{"formula": "AuMg4", "sg": "I4/mmm", "xc": "r2SCAN", "lattice constant a [Å]": 3.352, "lattice constant c [Å]": 18.20, "density [g/cm³]": 4.777, "mean distance to the nearest neighbour [Å]": 2.927}
{"formula": "alpha-Ga2O3", "sg": "R-3c", "case": "+3% uniaxial strain along [1-100]", "xc": "PBEsol", "remark": "without LO-TO splitting", "highest zone-center phonon frequency [cm⁻¹]": 669, "experiment": "Ga2O3 (corundum, R-3c): highest zone-centre phonon 686.7 cm⁻¹ (film, Raman scattering)"}